DFT results

Experiment gives Cu2HgI4 (I-42m) a volume of 32.45 Å³/atom (diffraction). At the r²SCAN level, beta-copper tetraiodomercurate (space group I-42m) shows a V/N of 33.4 Å3/atom. In experiments on HfO2 (Pbca), the volume is 11.04 Å³/atom (diffraction). According to SevenNet-l3i5 (machine-learned potential), hafnium(IV) oxide (space group Pbca) has a V/N of 11.7 Å3/atom. According to PET-OMat-S (machine-learned potential), Li3Al2 (space group R-3m) has a V/N of 16.1 Å3/atom. At the r²SCAN level, ordered Cd0.25Zn0.75O (space group Pm) shows a V/N of 12.9 Å3/atom. At the r²SCAN level, In4B2P3As3 (space group Cm) shows a V/N of 21.5 Å3/atom. At the GGA-PBE level, ordered Al0.5In0.5Sb0.75As0.25 (space group Cmm2) shows a V/N of 31.6 Å3/atom. In the lab, V (Im-3m) shows a volume of 13.88 Å³/atom (diffraction). According to MACE-MPA-0 (machine-learned potential), vanadium metal (space group Im-3m) has a V/N of 13.2 Å3/atom. In experiments on SnO (P4/nmm), the volume is 17.48 Å³/atom (diffraction). At the PBE+D3(BJ) level, α-tin(II) oxide (space group P4/nmm) shows a V/N of 17.5 Å3/atom.